First-principles data

Crystal  Symmetry  Case  measured  Functional  Theoretical band gap [eV]
N2NbTa  P321, No. 150  uniaxial strain ∥ [1-100]: +0.75%  -  DFT (PBEsol)  0.00
TaVMo2Se8  -  sheet  -  DFT (PBE)  0.00
selenium  P3121, No. 152  +1.2% [0001]/[11-20] shear strain  unstrained Se (hexagonal, P3121): band gap = 1.74 eV (300 K)  HSE06@PBE  0.97
Al2LaO6Y  P4/mmm, No. 123  -  -  HSE06@PBE  4.90
As2O6Pb  P-31m, No. 162  under 7.5 GPa pressure  -  hybrid DFT (HSE06)  3.65
La2YScO6  Amm2  at 15 GPa  -  GW (G₀W₀@PBE)  4.98
CoNiSi4  P4/mmm, No. 123  +1.5% biaxial strain parallel to (001), zero out-of-plane strain  -  DFT (PBE)  0.00
GaAl2N3  P63mc  -  GaAl2N3 (alloy, P63mc): band gap = 4.87 eV (film, optical transmittance and reflectance)  HSE06@PBE  4.75